- MgPt7 (Fm-3m): r²SCAN+rVV10 energy of formation -0.3 eV per atom [expt.: formation enthalpy -211.2 kJ/mol (powder, 298 K, solution calorimetry in liquid tin)]
- CsCl-type BaS: PBE0 energy of formation -2.1 eV per atom [expt.: BaS (Fm-3m): formation enthalpy -460 kJ/mol (298 K)]
- In2NSc2 (No. 166): DFT-r2SCAN energy of formation -1.0 eV per atom
- GeLi2O4Rb2 (No. 2): DFT-r2SCAN energy of formation -2.0 eV per atom
- Nd2Y (No. 166): DFT-r2SCAN energy of formation 0.0 eV per atom
- Al3As2CuTe2 (No. 115): r²SCAN+rVV10 energy of formation -0.5 eV per atom
- SbSe6Te2 (No. 162): r²SCAN+rVV10 energy of formation -0.1 eV per atom
- CuHg2InSe4 (Cm): r²SCAN+rVV10 energy of formation -0.4 eV per atom
- Al2C2NTi5 (No. 166): DFT-r2SCAN energy of formation -1.0 eV per atom
- SSb3Zr5 (No. 193): DFT-PBEsol energy of formation -1.1 eV per atom
- CMo2PrSi2 (No. 123): DFT-r2SCAN energy of formation -0.5 eV per atom
- Cu3GaTe4 (No. 121): r²SCAN+rVV10 energy of formation -0.2 eV per atom